Ta3CuAu2Zn6 in Cmmm by r²SCAN+rVV10 => volume 15.0 Å3/atom
Mg2SeTe in Pmc2_1, Pm ordered phase, 67% dissimilar pairs by MACE-MPA-0 (machine-learned potential) => volume 30.5 Å3/atom
Rb2CdGeTe4 in I-42m by r2SCAN => volume 36.3 Å3/atom
A15 Mo3Si by r2SCAN => volume 14.6 Å3/atom; vs experiment: volume = 14.61 Å³/atom (diffraction)
Sn4Ge5Si5 in R3m, (0001) biaxial strain, ε = -2% by r2SCAN => volume 24.3 Å3/atom
Sc5Ag4Al in P4/mmm, (100) biaxial strain, ε = -0.75% by LDA => volume 18.5 Å3/atom
Mg6S5Te in R3 by PET-OMat-S (machine-learned potential) => volume 24.7 Å3/atom
PuAl2 in Cmmm by PBEsol => volume 18.2 Å3/atom